Computed values

Task: estimate the PET-OMat-S (machine-learned potential) result for Pt2PdNiGe4 [Pm] (-1.5% [001] uniaxial strain).
Answer: atomic volume 16 Å^3/atom

Task: estimate the DFT-PBEsol result for T2-MgAl2C2 [P-3m1] (-1.2% biaxial strain in the (0001) plane).
Answer: atomic volume 11 Å^3/atom
As measured, unstrained MgAl2C2 (P-3m1) has a volume of 11.49 Å³/atom (298 K, diffraction).

Q: What does DFT-PBE give for Sr2NBr [R-3m]?
A: The atomic volume is 25 Å^3/atom.
Experiment gives it a volume of 24.37 Å³/atom (diffraction).

Q: What does PET-OMat-S (machine-learned potential) give for ordered Zr0.6Hf0.4O2 [I4/mmm] (at p = 1.5 GPa)?
A: The atomic volume is 11 Å^3/atom.

Task: estimate the DFT-PBE result for TiCo2Al [P4/mmm] (+1% equibiaxial strain in (110)).
Answer: atomic volume 13 Å^3/atom

Q: What does DFT-PBEsol give for ZrTi2PdSi4 [Pm]?
A: The atomic volume is 15 Å^3/atom.

Q: What does PET-OMat-S (machine-learned potential) give for GaAl4Sb5 [R3m]?
A: The atomic volume is 30 Å^3/atom.

Q: What does SevenNet-l3i5 (machine-learned potential) give for ordered Zr0.25Ti0.75Si [Pmc2_1] (ordered, space group Pmc21, 40% unlike pairs)?
A: The atomic volume is 16 Å^3/atom.

Q: What does DFT (r2SCAN) give for Al4Sb3P [P-43m]?
A: The atomic volume is 27 Å^3/atom.

Task: estimate the PET-OMat-S (machine-learned potential) result for ZrS2 [P42/nmc].
Answer: atomic volume 21 Å^3/atom

Task: estimate the PET-MAD-S 1.6 (machine-learned potential) result for SrTiO3 [Amm2].
Answer: atomic volume 12 Å^3/atom
As measured, SrTiO3 (Pm-3m) has a volume of 11.85 Å³/atom (diffraction).

Task: estimate the DFT-PBE result for InGaO3 [R-3].
Answer: atomic volume 12 Å^3/atom
In the lab, InGaO3 (P63/mmc) shows a volume of 11.42 Å³/atom (diffraction).

Task: estimate the DFT (LDA) result for PtNiAl3 [P3m1] (at p = 12 GPa).
Answer: atomic volume 14 Å^3/atom

Task: estimate the PBE+D3(BJ) result for TiWS3Se [P3m1].
Answer: atomic volume 18 Å^3/atom

Q: What does PBEsol+D3(BJ) give for ordered Si0.125Ge0.875 [Pmm2]?
A: The atomic volume is 22 Å^3/atom.

Q: What does DFT (r2SCAN) give for ordered Li2CdSn0.5Ge0.5S4 [Pm] (at p = 2 GPa)?
A: The atomic volume is 21 Å^3/atom.